Calculations on In2Se5 in I4/m with DFT (LDA) yield a theoretical energy gap of 1.08 eV.
Calculations on Ga3Al3P4Bi2 in Pmm2 with DFT-r2SCAN yield a calculated density of 4.867 g/cc, a mean nearest-neighbour distance of 2.425 Å, a lattice parameter along the a axis of 4.054 Å, a unit cell dimension b of 12.18 Å, a lattice constant c of 5.747 Å and a ⟨d⟩ from the Bi site to its 4 NNs of 2.687 Å.
With DFT-r2SCAN, we obtain for V3CN2 in Ima2 a DOS within ~0.4 eV of EF of 0.289 states/eV per atom.
Experiment gives TaNO (P21/c) a = 4.967, b = 5.035, c = 5.183 Å (baddeleyite (monoclinic), 300 K, powder XRD, on the paper's own axes). Calculations on baddeleyite-type TaNO with DFT-PBEsol yield a calculated density of 11.02 g/cc, a mean nearest-neighbour distance of 2.023 Å, a lattice parameter along the a axis of 4.958 Å, a unit cell dimension b of 5.028 Å, a lattice constant c of 5.178 Å and a β (conventional cell) of 99.82 degrees.
Calculations on Cd2Sn2AsBiSb2 in C2 with DFT-r2SCAN (remark: without LO-TO splitting) yield a top zone-centre optical mode of 205 cm⁻¹.
Calculations on NaAlSnO4 in I-4 with DFT (LDA) yield a volume per atom of 15.0 Å³/atom.
Calculations on ZrMo3B4 in Pmm2 with DFT-r2SCAN yield a calculated density of 7.964 g/cc, a mean nearest-neighbour distance of 2.097 Å, a lattice parameter along the a axis of 3.120 Å, a unit cell dimension b of 3.219 Å, a lattice constant c of 8.768 Å and a mean first-shell distance at the Mo site of 2.362 Å.
With DD-r2SCANH, we obtain for LaPbSbO6 in P312 (under 5 GPa) a theoretical energy gap of 4.88 eV.
Calculations on CaZn4 in I4/mmm with DFT-HSE06 yield a DOS within ~0.2 eV of EF of 0.416 states/eV per atom.
Calculations on Rh3Ag2Sb in P-3m1 with r2SCAN+D3(BJ)-ATM+SOC yield a theoretical energy gap of 0.00 eV.
With LDA (VWN), we obtain for PbNbO3 in Pm-3m (in the BaNbO3 lattice) a DOS within ~0.2 eV of EF of 0.410 states/eV per atom.
Calculations on YAl2N3 in Imm2 with r2SCAN+rVV10 yield a volume per atom of 12.5 Å³/atom.
With B3PW91, we obtain for LiHfIrSn in F-43m a theoretical minimum direct band gap of 3.302 eV.
Calculations on Ba3MgO in Pm-3m with vdW-DF yield a volume per atom of 35.7 Å³/atom.
Calculations on Ag2AlBTe3Se in P1 with DFT (LDA) (remark: doubtful: it includes the strain energy of another functional's geometry) yield an excess enthalpy over a mechanical mixture of I-4 Ag2AlBSe4 and I-4 Ag2AlBTe4 of 9.246 meV atom⁻¹.
With DFT-r2SCAN, we obtain for ZrAg5 in P-62m a formation enthalpy of 0.02 eV per atom.
Calculations on ordered Ba0.5Ca0.5S in R-3m ((0001) biaxial strain, ε = +1.6%) with DFT-PBEsol yield a lowest zone-centre optic mode frequency (negative when imaginary) of 105.8 cm⁻¹.
With DFT (LDA), we obtain for scandium(III) selenide (Sc2Se3) in C2/m (remark: doubtful) a me* of 0.55 m0.
With GFN1-xTB (tight binding), we obtain for ordered In0.2Ga0.8P0.6As0.4 in R3m (+1.5% strain applied along the [11-20] axis) a volume per atom of 23.6 Å³/atom.
Calculations on SnSe2 in R-3m (at 6 GPa) with DFT (LDA) (remark: without LO-TO splitting) yield a top zone-centre optical mode of 251 cm⁻¹.
Calculations on Sc2HfIr2 in P-3m1 (+2.25% uniaxial strain along [11-20], other dimensions held) with DFT-HSE06 yield a lowest zone-centre optic mode frequency (negative when imaginary) of 117.9 cm⁻¹.
Calculations on ZnIn2SnO6 in R-3 with PET-OMat-S+D3(BJ) (machine-learned potential) yield a bulk modulus B of 133 GPa.
Calculations on LiYCl4 in C2/m (+2% uniaxial strain along [010]) with HSE06+D3 (remark: without LO-TO splitting) yield a top zone-centre optical mode of 307 cm⁻¹.
With PET-OMAD-S (machine-learned potential), we obtain for Zr2S in P-3m1 (remark: without LO-TO splitting) a top zone-centre optical mode of 370 cm⁻¹.